First-principles data

Measurements on KN3 (I4/mcm) find a highest zone-centre phonon of 2002 cm⁻¹ (infrared). When potassium azide (C2/m, #12) is calculated with r2SCAN (remark: without LO-TO splitting), the top optical phonon is 2142 cm⁻¹.